Computed values

Experiment gives NaAsSe2 (Pc) a band gap of 1.75 eV (powder, optical absorption edge). At the PBE+D3(BJ) level, NaAsSe$_2$ (space group R$\bar{3}$m) shows a calculated lowest direct bandgap of 1.350 eV.
At the PBEsol level, Cu$_4$TiS$_4$ (copper titanium sulfide) (space group I$\bar{4}$2m) (-4.5% (001) biaxial strain) shows a calculated lowest direct bandgap of 1.720 eV.